Simulation summary

DFT (PBEsol) gives WY<sub>6</sub>O<sub>12</sub> [R-3, No. 148] (remark: without LO-TO splitting) a highest zone-center phonon frequency of 782 cm⁻¹.

DFT (PBEsol) predicts that Cd2HgSeTe2 [P3m1] (remark: without LO-TO splitting) has a highest zone-center phonon frequency of 165 cm⁻¹.

r²SCAN+D3(BJ)-ATM gives Ga<sub>2</sub>Ca<sub>3</sub>O<sub>6</sub> [I4/mmm, No. 139] (remark: without LO-TO splitting) a highest zone-center phonon frequency of 708 cm⁻¹.

DFT (PBEsol) gives Ge<sub>4</sub>Sn [C2/m, No. 12] (remark: without LO-TO splitting) a highest zone-center phonon frequency of 273 cm⁻¹.

DFT-LDA predicts that Tl<sub>2</sub>CuAgS<sub>4</sub> [I-42m, No. 121] (biaxially strained by +3.6% in the (001) plane) (remark: without LO-TO splitting) has a highest zone-center phonon frequency of 291 cm⁻¹.

PET-OMAD-S (machine-learned potential) gives GaIn3P4 [Pmn21] (remark: without LO-TO splitting) a highest zone-center phonon frequency of 348 cm⁻¹.

r²SCAN+D3(BJ) gives Ga<sub>4</sub>Se<sub>3</sub>S [P6<sub>3</sub>mc, No. 186] (biaxially strained by +1.2% in the (0001) plane) (remark: without LO-TO splitting) a highest zone-center phonon frequency of 326 cm⁻¹. Experiment gives unstrained Ga4Se3S (alloy, P-6m2) a highest zone-centre phonon of 324.9 cm⁻¹ (300 K, Raman scattering).

r2SCAN meta-GGA predicts that YZnNiSn2 [I-4m2] (on the lattice of YZnNiGe2) (remark: without LO-TO splitting) has a highest zone-center phonon frequency of 294 cm⁻¹.